Simulation summary

## GaBAsSb in Pmm2
LDA results
bulk modulus: 85 GPa

## rhombohedral FeBiO$_3$, biaxial ε$_∥$ = +2.4%, (0001) plane
PBEsol results
net moment: 0.00 μB per atom
measured: FeBiO3 (perovskite): saturation moment per atom = 0.01 μB (in a saturating field, 5 K, weak ferromagnetism of canted antiferromagnet, epitaxial film, SQUID magnetometry)

## SnS$_2$ in Fd-3m, [110] axis strained by +2%, remaining dimensions unchanged
r2SCAN results
lowest optical phonon at the zone centre (negative if imaginary): 63.28 cm⁻¹
mean electronic relative permittivity: 6.330
long-wavelength refractive index (mean over directions): 2.516
measured: unstrained SnS2 (P-3m1): electronic permittivity = 7.6 (in the basal plane), refractive index = 2.85 (in the basal plane)

## ordered W$_{0.5}$Mo$_{0.5}$N in P6$_3$/mmc, -0.75% uniaxial deformation along [0001]
PET-OMat-S (machine-learned potential) results
volume: 10.1 Å³ per atom

## BiTlTeSe in C2/m
LDA results
remark: doubtful: it includes the strain energy of another functional's geometry
energy of formation: -0.29 eV per atom

## ordered GaP$_{0.2}$Sb$_{0.8}$ in P4/mmm
rev-vdW-DF2 results
volume: 22.1 Å³ per atom

## MoW$_2$Si$_6$ in C222, [001] axis strained by -1.5%, remaining dimensions unchanged
HSE06 results
calculated smallest direct gap: 0.937 eV

## RuCdAs$_2$ in R3m
PBEsol results
calculated band gap: 0.00 eV